First-principles data

formula & symmetry & case & measured & method & calculated band gap [eV] \\
\hline
GePbS4 & I-4 & - & - & TASK & 1.64 \\
RbMg4SbBi2 & P4/mmm & on the lattice of CsMg4SbBi2 & - & HSE & 1.33 \\
gold palladium tin antimonide (Au2Pd2SnSb) & R3m & in the Au2In2SnSb lattice & - & DFT-LDA & 0.00 \\
CsNaPo & P4/nmm & - & - & r²SCAN & 1.91 \\
tungsten diphosphide & Cmc21 & +2% (001) biaxial strain, out-of-plane dimension fixed & unstrained WP2 (Cmc21): band gap = 0 eV (a metal, no gap) & r2SCAN+SOC & 0.00 \\
SiGe2 & Pnnm & - & - & r²SCAN & 0.00 \\
TiIrBi intermetallic & F-43m & - & - & HSE & 1.45 \\
HZO & Pc & - & - & DSH+SOC & 6.60 \\